Simulation summary

Pt2Co3Ni3 intermetallic (P4mm, No. 99) / SevenNet-l3i5 (machine-learned potential) / stiffness matrix element C44: 133.4 GPa / Poisson's ratio (Hill): 0.329 / longitudinal wave speed cL in a polycrystal: 5.335 km s⁻¹ / speed of sound (shear waves, polycrystal): 2.693 km s⁻¹ / θD from elastic constants: 391.6 K
rutile tin dioxide (P42/mnm, No. 136), under biaxial strain of +3% in the (001) plane / PET-MAD-S 1.6 (machine-learned potential) (remark: without LO-TO splitting) / highest Γ-point phonon frequency: 710 cm-1; vs observed: unstrained SnO2 (rutile, P42/mnm): highest zone-centre phonon = 779.2 cm⁻¹ (powder, Raman)
MgZnO2 (P4mm), -1.5% uniaxial strain along [001] / PET-OMAD-S (machine-learned potential) / V/N: 9.5 Å^3/atom
indium aluminum gallium selenide In3Al2GaSe6, two-dimensional structure, uniaxial strain εxx = +0.75%, x ∥ shortest lattice vector / HSE06@PBE / calculated lowest direct bandgap: 2.412 eV